DFT results

Compound; Space group; System; measured; Functional; Remark; Result
HfS3; #11; temperature: 600, doping: 21; -; r2SCAN meta-GGA; -; "conductivity mass with 10²¹ electrons per cm³ at 600 K 0.72 mₑ; complexity factor with 10²¹ electrons per cm³ at 600 K 3.2; peak power factor with electrons at 600 K for 10 fs along the best axis 82.0 μW/(cm K²); conductivity mass with 10²¹ holes per cm³ at 600 K 1.58 mₑ; complexity factor with 10²¹ holes per cm³ at 600 K 2.3; peak power factor with holes at 600 K for 10 fs along the best axis 85.0 μW/(cm K²)"
MgGeN2; #26; -; MgGeN2 (Pna21): band gap 4.28 eV (film, optical transmittance); HSE06 hybrid DFT; -; theoretical least direct gap 3.42 eV
LiMgOsH6; #115; -; -; r2SCAN meta-GGA; -; volume 8.3 Å³ per atom
Dy2CuAs2; #194; -; -; r2SCAN meta-GGA; 4f levels left out; theoretical band gap 0.00 eV
Li2CuSn2; #141; -; -; DFT (PBEsol); -; "phonon-limited resistivity at 300 K along the best direction 10.75 μΩ cm; ratio of the highest to the lowest resistivity by direction 1.18; phonon-limited resistivity at 77 K by Ziman's formula 1.77 μΩ cm; rise of the phonon-limited resistivity with temperature at 300 K 0.369 % per K; Drude lifetime of the electrons at 300 K 15.8 fs; plasma energy in PBEsol 5.22 eV"
Sr3SnS4; #160; -; -; r2SCAN+rVV10; -; formation energy -2.00 eV per atom
Li2In3; #166; -; -; r2SCAN meta-GGA; -; theoretical band gap 0.00 eV
Ca2MgTe2I2; #166; temperature: 300, carriers: holes, doping: 19; -; r2SCAN's bands with HSE06+D3's correction to the gap (with spin-orbit coupling); -; theoretical band gap with spin-orbit coupling 2.81 eV
Si15C17; #217; -; -; r2SCAN meta-GGA; -; "density 3.23 g/cm³; cohesive energy 6.41 eV/atom"
Lu2NiPd; #225; -; -; r2SCAN meta-GGA; -; magnetic moment 0.00 μB per atom
Na2CdO2; #60; -; -; r2SCAN meta-GGA; -; magnetic moment 0.00 μB per atom
PaPtCd; P-62m; -; -; r2SCAN meta-GGA; -; "density 13.85 g/cm³; energy above competing phases 72 meV/atom; cohesive energy 5.01 eV/atom; states at Fermi level 0.76 per eV per atom"
CaAu2; #74; -; -; r2SCAN meta-GGA; -; "density 10.73 g/cm³; cohesive energy 3.74 eV/atom; states at Fermi level 0.302 per eV per atom"
K2LiCoCl6; #164; -; -; HSE06 hybrid DFT; -; theoretical band gap 3.30 eV
AgO; #12; -; Ag2O2 (P21/c): formation enthalpy -5.8 kcal/mol (298 K); r2SCAN+rVV10; -; formation energy -0.17 eV per atom
ThGe; #225; -; -; r2SCAN meta-GGA; -; phonon-limited resistivity at 300 K 37.3 μΩ cm
PbSn2SeS2; #139; -; -; r2SCAN with spin-orbit coupling; -; inversion energy by r2SCAN (negative if inverted) -0.37 eV
CsAu(IO3)4; C2; -; band gap 2.6 eV; DD-r2SCANH with spin-orbit coupling; -; theoretical band gap 4.76 eV
LiBi3O4Cl2; Amm2; -; -; r2SCAN+rVV10; -; formation energy -1.60 eV per atom
LiB; P63/mmc; -; -; r2SCAN+rVV10; -; "density 1.37 g/cm³; energy above competing phases 24 meV/atom; cohesive energy 4.17 eV/atom; states at Fermi level 0.17 per eV per atom"
Na2Mg2Br3Cl3; #146; -; -; a switching path (energies and Berry phases in r2SCAN); -; ideal switching field 12.9 MV/cm
RbTlP2Se6; #44; -; -; HSE06 hybrid DFT; -; theoretical least direct gap 1.58 eV
Rb3Au4; R-3m; -; -; r2SCAN+rVV10, from the optical spectrum; -; plasma energy of the free electrons 3.62 eV
BaSb2O6; P-31m; -; -; r2SCAN, averaged at 300 K; -; mean hole mass 4.28 mₑ